{"formula": "trigonal InGaAlAs₃", "sg": "P3m1, #156", "xc": "LAK", "hole conductivity effective mass (directional harmonic mean) [mₑ]": 0.162}
{"formula": "TaNbC2", "sg": "P-6m2", "case": "on the lattice of TaNbN2", "xc": "PBE", "average nearest-neighbor distance [angstrom]": 2.201, "average distance from the C site to its 6 nearest neighbors [angstrom]": 2.231}
{"formula": "hexagonal hafnium(III) nitride", "sg": "P6₃/mmc, #194", "case": "biaxial ε_∥ = +1.5%, (0001) plane", "xc": "PET-MAD-S 1.6 (machine-learned potential)", "atomic volume [Å3/atom]": 11.8, "measured": "unstrained HfN (Fm-3m): volume 11.53 Å³/atom (diffraction)"}
{"formula": "monoclinic SiCO₄", "sg": "P2₁, #4", "case": "biaxial ε_∥ = +1.2%, (001) plane", "xc": "HSE06@PBE", "computed smallest direct gap [eV]": 8.418}
{"formula": "rhombohedral ZnHgSSe", "sg": "R3m, #160", "xc": "Stillinger-Weber (force field)", "bulk modulus B [GPa]": 71}
{"formula": "zinc-blende gallium monoarsenide", "sg": "F-43m, #216", "xc": "PBE", "Hill shear modulus [GPa]": 40.52, "Young's modulus (Voigt–Reuss–Hill average) [GPa]": 99.42, "single-crystal elastic constant C11 [GPa]": 99.11, "single-crystal elastic constant C12 [GPa]": 41.44, "single-crystal elastic constant C44 [GPa]": 50.89, "measured": "shear modulus 47 GPa (polycrystal, 298 K), Young's modulus 119 GPa (single crystal), C11 118.8 GPa (single crystal, 298 K, adiabatic), C12 53.5 GPa (cubic, single crystal, 298 K), C44 59.2 GPa (cubic, single crystal)"}
{"formula": "MgSnO3", "sg": "C2/m", "xc": "r2SCAN+D3(BJ)", "remark": "doubtful: it includes the strain energy of another functional's geometry", "formation enthalpy [eV per atom]": -2.35}
{"formula": "trigonal InGa₂PSb₂", "sg": "P3m1, #156", "case": "at the lattice parameters of InGa₂PAs₂", "xc": "PBEsol", "DOS within ~0.2 eV of E_F [states/eV per atom]": 0.116}
{"formula": "alpha-ditantalum carbide", "sg": "P-3m1, #164", "case": "biaxial ε_∥ = -1%, (0001) plane", "xc": "PET-MAD-S 1.6 (machine-learned potential)", "total energy per atom referenced to zero strain [meV atom⁻¹]": 4.003, "mean in-plane stress σ_∥ (positive = tensile) [GPa]": -4.594}
{"formula": "orthorhombic platinum monosilicide", "case": "+3% [100] uniaxial strain, lateral dimensions fixed", "xc": "PBE", "average nearest-neighbor distance [angstrom]": 2.450, "minimum first-shell coordination distance d_min of Si [angstrom]": 2.450, "maximum distance from Si to its first-shell neighbors [angstrom]": 2.929}
{"formula": "trigonal Zn₆S₃SeTe₂", "sg": "P3m1, #156", "case": "biaxial ε_∥ = -1.6%, (0001) plane", "xc": "HSE06@PBE", "computed smallest direct gap [eV]": 1.135}
{"formula": "orthorhombic TiTaAl₂", "sg": "Pmmm, #47", "xc": "PBEsol", "a [angstrom]": 2.813, "length of lattice vector b [angstrom]": 4.071, "cell parameter along the c axis [angstrom]": 5.601, "mass density [g cm⁻³]": 7.321, "average nearest-neighbor distance [angstrom]": 2.791, "minimum first-shell coordination distance d_min of Al [angstrom]": 2.781}
{"formula": "monoclinic Ge₅C₇", "sg": "Cm, #8", "xc": "PET-MAD-S 1.6 (machine-learned potential)", "wavenumber of the lowest-lying optical phonon at the Brillouin zone centre (negative if imaginary) [cm-1]": 54.18}
{"formula": "rhombohedral diantimony tritelluride", "sg": "R-3m, #166", "xc": "PBE+D3(BJ)", "atomic volume [Å3/atom]": 31.4, "measured": "volume 31.24 Å³/atom (diffraction)"}
{"formula": "rhombohedral InGaO₃", "sg": "R3c, #161", "xc": "PET-MAD-S 1.6 (machine-learned potential)", "atomic volume [Å3/atom]": 11.0, "measured": "InGaO3 (P63/mmc): volume 11.42 Å³/atom (diffraction)"}
{"formula": "monoclinic VFeP₂S₆", "sg": "C2, #5", "case": "under an applied pressure of 4 GPa", "xc": "rVV10", "highest spin magnetic moment among all atomic sites [μ_B]": 2.847}